- h-BN: PBE0 theoretical minimum direct energy gap 5.582 eV; vs experimental value: BN (hexagonal (layered), P63/mmc): smallest direct gap 6.42 eV (film, 300 K, photocurrent excitation spectroscopy)